formula  symmetry  system  functional  volume [Å³ per atom]  experimental value
Zn3BeO4  Pmn21  -  HSE06  10.4  -
Ta3O  C2/m  -  r2SCAN  14.6  -
CuSc3O6  P-1  -  r2SCAN  11.4  -
NiPt2O6  Pnnm  no spin  r2SCAN  10.0  -
KSi2P3  P-4m2  -  r2SCAN  21.2  KSi2P3 (C2/c): volume = 22.44 Å³/atom (296 K, diffraction)
ordered Sc0.25Ga0.75N  Pmn21  -  r2SCAN  12.1  -
Lu2RuAl  Amm2  -  r2SCAN  21.0  -
WIr2  Cmcm  -  r2SCAN  14.6  -